SrLaPd2Sb2 (P-3m1, No. 164) / DFT-r2SCAN / K0: 70 GPa
Sc2InAlN4 (Pm) / MACE-MPA-0 (machine-learned potential) / K0: 128 GPa
Cd2ZnSeTe2 (P3m1, No. 156) / PET-OMAD-S (machine-learned potential) / K0: 45 GPa
ordered Cd0.75Mg0.25Se0.5Te0.5 (P3m1, No. 156) / DFT-PBEsol / K0: 44 GPa
Hf2MoC3 (P-3m1, No. 164) / PET-OMat-S (machine-learned potential) / K0: 268 GPa
TiNb2Ir9 (P-3m1, No. 164) / DFT-r2SCAN / K0: 335 GPa
Mg2BeZnSe4 (I-42m, No. 121) / DFT-PBEsol / K0: 58 GPa
SrAsH (P2_1/m, No. 11) / DFT-PBEsol / K0: 37 GPa
W2Co3Cu (R-3m, No. 166) / DFT-r2SCAN (remark: doubtful: the cells may be in different spin or electronic states, so their differences needn't come from the stated change) / K0: 253 GPa
Hg2ZnSeTe2 (I-4m2, No. 119) / DFT (LDA) / K0: 52 GPa
ScAuAg2 (I4/mmm, No. 139) / DFT-PBEsol / K0: 123 GPa
BaPt3B2 (P6/mmm) / DFT-PBEsol / K0: 190 GPa
YZrP2 (R-3m) / DFT-PBEsol / K0: 118 GPa
AgSbSn2 (P4/mmm, No. 123) / DFT-PBEsol / K0: 66 GPa
copper(II) niobate (P-1, No. 2) / MACE-MPA-0 (machine-learned potential) (remark: not the ground state) / K0: 93 GPa
SrHfPtAs2 (I-4m2, No. 119) / DFT-PBEsol / K0: 73 GPa
LaLu2Cu (P4mm, No. 99) / DFT-HSE06 / K0: 46 GPa
YRhSi (P4/nmm, No. 129) / SevenNet-0 (machine-learned potential) / K0: 97 GPa
Ge2TeSe (Pm) / PET-OMAD-S (machine-learned potential) / K0: 42 GPa [measured: Ge2TeSe (alloy, R3m): bulk modulus = 43 GPa (synchrotron powder XRD in a diamond anvil cell)]
YInSi2O7 (C2, No. 5) / PET-OMAD-S (machine-learned potential) / K0: 144 GPa
La2O2Te (P-3m1) / MACE-MPA-0 (machine-learned potential) / K0: 70 GPa
HfWSe2Te2 (P-6m2, No. 187) / rVV10 / K0: 36 GPa
AgLiHgSiTe4 (I-4, No. 82) / Hartree-Fock+SOC / K0: 29 GPa
Zr3Ti3MgSe2 (P-62m, No. 189) / DFT-PBEsol / K0: 123 GPa